Calculated properties

Formula, Space group, Case, Functional, Result, expt.
BaNiF4, Cmc21, uniaxial strain ∥ [100]: +0.75%, DFT-PBEsol, highest spin moment of any atom 1.682 Bohr magnetons; E_strain 0.211 meV/atom; stress along the uniaxial loading direction (positive for tension) 0.736 GPa, "unstrained BaNiF4 (Cmc21): ordered moment = 1.96 μB (for Ni, 4.2 K, powder neutron diffraction)"
BaSrTi2O6, Amm2, shear strain of +3.6% between the [010] and [001] directions, DFT-PBE, "theoretical direct gap E_g,dir 2.401 eV", "BaSrTi2O6 (alloy, Pm-3m): smallest direct gap = 3.96 eV (film, optical transmittance)"
TiN, -, pressurized to 10 GPa, CHGNet 0.3.0 (machine-learned potential), average volume per atom 9.3 A^3/atom, TiN (Fm-3m) at ambient pressure: volume = 9.49 Å³/atom (diffraction)
Zr2Pt3S2Se8, P-3m1, -, r2SCAN+rVV10, average DOS within approximately ±0.4 eV of the Fermi level 0.137 states/eV per atom, -
GeCO4, P4/nbm, with the lattice vectors of SnCO4, DFT-PBE, mean nearest-neighbour (NN) spacing 1.546 Å; average distance from the Ge site to its 8 nearest neighbors 2.242 Å, -
Cu2InAlO4, P-3m1, (10-10) plane strained biaxially by -1.5%, hybrid DFT (HSE06), "theoretical direct gap E_g,dir 3.569 eV", -
Sc2BiAlO6, P-6m2, -, SevenNet-l3i5+D3(BJ) (machine-learned potential), elastic modulus C11 188.1 GPa; elastic modulus C12 191.0 GPa; elastic modulus C13 89.80 GPa; elastic modulus C33 201.8 GPa; elastic modulus C44 47.97 GPa, -
zeta phase FeZn13, -, (001) plane strained biaxially by +2%, DFT-PBE, "average DOS within approximately ±0.4 eV of the Fermi level 0.318 states/eV per atom; spin polarisation near the Fermi level -11.31 %; highest spin moment of any atom 0.751 Bohr magnetons; average in-plane normal stress (+ tensile, − compressive) 2.608 GPa", -